Simulation summary

[DFT (PBEsol)] caesium bismuth bromide perovskite: energy of formation = -1.25 eV per atom
[vdW-DF2] Pb2V2O5(SeO3)2 (space group P-1): energy of formation = -1.78 eV per atom
[r2SCAN+rVV10, corrected for spin-orbit coupling] Tl2Cu2SnS4 (space group Ibam): energy of formation = -0.38 eV per atom
[r2SCANh] Ba2YInSe5 (space group Cmc21): energy of formation = -1.98 eV per atom
[PBE+D3] perovskite holmium orthocobaltite: energy of formation = -2.39 eV per atom
[revTPSS] zinc chromite (space group Fd-3m): energy of formation = -1.91 eV per atom [observed: formation enthalpy = -1550 kJ/mol (298 K, thermochemical tables)]
[r2SCAN, corrected for spin-orbit coupling] rubidium hexaiodotellurate(IV) (space group Fm-3m): energy of formation = -0.87 eV per atom
[optB88-vdW] caesium manganese bromide (space group P63/mmc): energy of formation = -1.33 eV per atom
[DFT (PBE)] Cs3Cu2I5 (space group Pnma): energy of formation = -1.02 eV per atom
[BEEF-vdW] InAlP2 (space group I-42d): energy of formation = -0.45 eV per atom
[revPBE] RbTi2(PO4)3 (space group R-3c): energy of formation = -2.40 eV per atom
[HSE06+D3] EuCdGeSe4 (space group Ama2): energy of formation = -1.03 eV per atom
[HSEsol] Sr5Nb4O15 (space group P-3c1): energy of formation = -3.12 eV per atom
[HSE06+D3] blue vitriol (CuSO4·5H2O): energy of formation = -1.14 eV per atom [observed: formation enthalpy = -2279.7 kJ/mol for CuSO4(H2O)5 (chalcanthite, 298 K)]
[HSE06+D3] zinc-blende gallium(III) antimonide (space group F-43m): energy of formation = -0.19 eV per atom [observed: formation enthalpy = -41.8 kJ/mol (298 K)]
[DFT (r2SCAN)] W18O49 (space group P2/m): energy of formation = -2.30 eV per atom [observed: formation enthalpy = -13800 kJ/mol (monoclinic)]